formula	space group	measured	method	remark	result
helvine (Mn4Be3Si3O12S)	-	a = 8.25 Å (helvine)	BLYP	-	lattice constant a 8.371 Å
Mo2K2O7	#2	-	DFT (PBE)	-	lattice constant a 7.097 Å; b-axis length 7.394 Å; c lattice constant 7.732 Å; unit-cell parameter α 81.11 °; beta 69.51 °; γ 86.05 °
layered VLiO2	-	a = 2.83, c = 14.87 Å (O3)	rVV10	-	lattice constant a 2.885 Å; c lattice constant 14.830 Å
AlTa4C3 MAX phase	-	a = 3.11, c = 24.12 Å (α (413 MAX phase))	revTPSS	-	lattice constant a 3.112 Å; c lattice constant 24.129 Å
hexagonal CrSi2	-	a = 4.42 Å (γ hP9)	rev-vdW-DF2	-	lattice constant a 4.400 Å; c lattice constant 6.350 Å
alpha-Hf	-	a = 3.2, c = 5.08 Å (hcp)	r2SCAN+D4	-	lattice constant a 3.194 Å; c lattice constant 5.041 Å
TlCl	Pm-3m	a = 3.84 Å	B3LYP	-	lattice constant a 3.976 Å
SnGeS3	P21/c	b = 10.22, c = 6.873 Å (on the paper's own axes)	DFT (PBE)	-	lattice constant a 7.915 Å; b-axis length 10.711 Å; c lattice constant 6.922 Å; beta 105.34 °
tolbachite (CuCl2)	-	a = 6.897, b = 3.296, c = 6.816 Å (monoclinic layered, 293 K, x-ray powder diffraction, on the paper's own axes)	r2SCAN+rVV10	-	lattice constant a 6.756 Å; b-axis length 3.289 Å; c lattice constant 6.544 Å; beta 118.97 °
rutile NiF2	#136	a = 4.65, c = 3.083 Å (rutile)	HSE06+D3	D3 may have made this false	lattice constant a 4.648 Å; c lattice constant 3.072 Å
wurtzite-derived Zn2PN3	-	a = 9.378, b = 5.477, c = 4.924 Å (powder X-ray diffraction, on the paper's own axes)	DFT (PBEsol)	-	lattice constant a 9.296 Å; b-axis length 5.431 Å; c lattice constant 4.939 Å
BiO4I	#29	a = 5.658, b = 11.039, c = 5.748 Å (296 K, diffraction, on the paper's own axes)	DFT (PBE)	-	lattice constant a 5.726 Å; b-axis length 11.286 Å; c lattice constant 5.802 Å